* FeS [P63/mmc]: PBE density 5.958 g/cm³, mean distance to the nearest neighbour 2.307 Å, lattice constant a 3.332 Å, lattice constant c 5.095 Å, mean distance from the S site to its 6 nearest neighbours 2.307 Å [expt.: a = 3.43, c = 5.68 Å (diffraction); FeS (phase not stated): density = 4.8 g/cm³ (298 K)]